According to r²SCAN, Cs$_{3}$MgH$_{5}$ (P4/mmm) has a volume of 22.3 Å³ per atom. Experiment gives Cs3MgH5 (I4/mcm) a volume of 24.90 Å³/atom (diffraction). According to r2SCAN+rVV10, Cs$_{2}$Na$_{6}$Pd (P$\bar{4}$m2) has a volume of 54.9 Å³ per atom. According to r²SCAN, Ti$_{2}$Pd$_{2}$In (P4/mbm) has a volume of 16.9 Å³ per atom. According to r²SCAN, BaSrCuSi (Pmmn) has a volume of 29.2 Å³ per atom. According to r2SCAN+rVV10, LaCoGe (P4/nmm) has a volume of 20.6 Å³ per atom. In the lab, LaCoGe (P4/nmm) shows a volume of 20.60 Å³/atom (diffraction). According to r²SCAN, Cs2RbYF6 (Fm-3m) has a volume of 22.5 Å³ per atom. Measurements on Cs2RbYF6 (Fm-3m) find a volume of 22.29 Å³/atom (diffraction). According to r²SCAN, α-Ca$_{2}$P$_{2}$O$_{7}$ has a volume of 13.0 Å³ per atom. Experiment gives Ca2P2O7 (P41) a volume of 12.27 Å³/atom (diffraction). According to r2SCAN+rVV10, Ba$_{2}$P$_{7}$I (P2$_{1}$/m) has a volume of 26.5 Å³ per atom. At the r2SCAN+rVV10 level, TiNbSe$_{4}$ (Cm) shows a volume of 22.3 Å³ per atom. At the r²SCAN level, Sc$_{2}$Ni$_{2}$B$_{8}$H (Amm2) (spin polarisation off) shows a volume of 8.2 Å³ per atom. According to r2SCAN+rVV10, Th$_{2}$Ge$_{2}$Te (I4/mmm) has a volume of 26.6 Å³ per atom. According to r²SCAN, Zr2GeSb3 (Pmc21) has a volume of 22.7 Å³ per atom.